Calculated properties

[DFT (PBEsol)] CdNiCl4, 2D sheet: maximum spin magnetic moment on a single atom = 1.431 μ_B
[DFT (PBEsol)] CsMnCl3 (R-3m, no. 166), -1.5% uniaxial deformation along [1-100] (remark: not the ground state): maximum spin magnetic moment on a single atom = 4.420 μ_B, E_strained − E_unstrained = 0.700 meV/atom, axial stress under uniaxial loading (tensile positive) = -0.481 GPa
[DFT (PBE)] La3Ni2CuZn12 (P-62m, no. 189): maximum spin magnetic moment on a single atom = 0.000 μ_B
[r2SCAN meta-GGA] WCrO4 (P-42_1m, no. 113), under biaxial strain of -1.5% in the (110) plane: maximum spin magnetic moment on a single atom = 2.037 μ_B
[DFT (PBE)] Ca2MgMn3 (Ama2, no. 40): maximum spin magnetic moment on a single atom = 3.570 μ_B
[r2SCAN meta-GGA] Rb2KMn2O4 (Cmcm): maximum spin magnetic moment on a single atom = 3.470 μ_B
[r2SCAN meta-GGA] Mn6PtGe2O9 (Fm-3m, no. 225): maximum spin magnetic moment on a single atom = 4.440 μ_B
[r2SCAN meta-GGA] Li4MnF7 (F-43m, no. 216): maximum spin magnetic moment on a single atom = 3.744 μ_B
[PBE+U] LiCrGe2O6 (C2/c, no. 15): maximum spin magnetic moment on a single atom = 2.920 μ_B [experimental value: LiCrGe2O6 (monoclinic pyroxene, low-temperature, P21/c): ordered moment = 2.33 μB (powder, for Cr, neutron diffraction)]
[PBE+U] GdNb6PbSn4 (R-3m): maximum spin magnetic moment on a single atom = 6.920 μ_B
[DFT (PBEsol)] KMgNiO6I (P312, no. 149), under biaxial strain of +2.4% in the (0001) plane: maximum spin magnetic moment on a single atom = 1.521 μ_B, E_strained − E_unstrained = 12.36 meV/atom, mean in-plane stress σ∥ (positive = tensile) = 5.542 GPa
[DFT (PBEsol)] FeCoPt2 (Fm-3m, no. 225) (remark: not the ground state): maximum spin magnetic moment on a single atom = 2.980 μ_B
[r2SCAN meta-GGA] NaCo2TlO4 (C2/m): maximum spin magnetic moment on a single atom = 2.750 μ_B
[PBE0] LiMnO2 (P2/c, no. 13), at a pressure of 4 GPa: maximum spin magnetic moment on a single atom = 3.686 μ_B [experimental value: LiMnO2 (Pmmn) at ambient pressure: ordered moment = 3.69 μB (for Mn, 11 K, neutron powder diffraction)]
[rSCAN] In2MnSnTe4 (I-42m, no. 121): maximum spin magnetic moment on a single atom = 4.166 μ_B
[PBE+U] calcite-type NiCO3: maximum spin magnetic moment on a single atom = 1.822 μ_B [experimental value: ordered moment = 1.9 μB (for Ni, at 4.5 K, by neutron diffraction, on a powder)]
[r2SCAN meta-GGA] Ca2CrP2O9 (P2_1/m, no. 11): maximum spin magnetic moment on a single atom = 2.170 μ_B
[DFT (PBE)] CdCoBr4, sheet, +2% biaxial strain in its plane: maximum spin magnetic moment on a single atom = 2.494 μ_B, E_strained − E_unstrained = 4.521 meV/atom, mean in-plane 2D stress (positive = tensile) = 0.781 N/m
[PBE+U] Rb2CaV4O12 (I-4, no. 82): maximum spin magnetic moment on a single atom = 0.000 μ_B
[LDA (VWN)+U] MnNiCl2Br2 (C2/m, no. 12): maximum spin magnetic moment on a single atom = 4.594 μ_B
[DFT (PBE)] CoVC2 (Pnma, no. 62): maximum spin magnetic moment on a single atom = 0.000 μ_B
[r2SCAN meta-GGA] Li4CrMnO6 (C2/c): maximum spin magnetic moment on a single atom = 2.890 μ_B
[HSEsol] CoCl2, 2D sheet: maximum spin magnetic moment on a single atom = 2.638 μ_B
[DFT (PBEsol)] MnSiN2 (Cm), -4.5% uniaxial strain along [001]: maximum spin magnetic moment on a single atom = 1.843 μ_B, E_strained − E_unstrained = 30.42 meV/atom, axial stress under uniaxial loading (tensile positive) = -22.71 GPa
[rSCAN] MoVSe4 (P-6m2), -2.25% biaxial strain in the (0001) plane: maximum spin magnetic moment on a single atom = 1.076 μ_B
[DFT (PBEsol)] β-MnO2, under biaxial strain of -1.2% in the (001) plane (remark: doubtful: differences from other cells or methods may come from unequal k-meshes, smearings or other settings): maximum spin magnetic moment on a single atom = 2.123 μ_B [experimental value: unstrained MnO2 (rutile, P42/mnm): ordered moment = 2.34 μB (for Mn, neutron scattering)]
[HSE06 hybrid DFT] CoI2 (P-3m1, no. 164) (remark: doubtful: the run may have ended in a false, metastable or unconverged electronic or spin state): maximum spin magnetic moment on a single atom = 1.370 μ_B
[DFT (PBE)] Ni15Al4Sb (P4/mmm, no. 123): maximum spin magnetic moment on a single atom = 0.000 μ_B
[r2SCAN meta-GGA] Li2CuFeF7 (Imma, no. 74): maximum spin magnetic moment on a single atom = 4.280 μ_B
[r2SCAN meta-GGA] Na3Co3MnO8 (R-3m, no. 166): maximum spin magnetic moment on a single atom = 2.920 μ_B
[r2SCAN meta-GGA] Li2FeO3 (Cmc2_1, no. 36), under biaxial strain of -2% in the (100) plane (remark: doubtful: the cells may differ in a second way, such as a distortion that only some of them made, so their differences needn't come from the stated change): maximum spin magnetic moment on a single atom = 3.048 μ_B
[vdW-DF-C09] AgFeO2 (Cmcm, no. 63), +2% uniaxial deformation along [100]: maximum spin magnetic moment on a single atom = 3.790 μ_B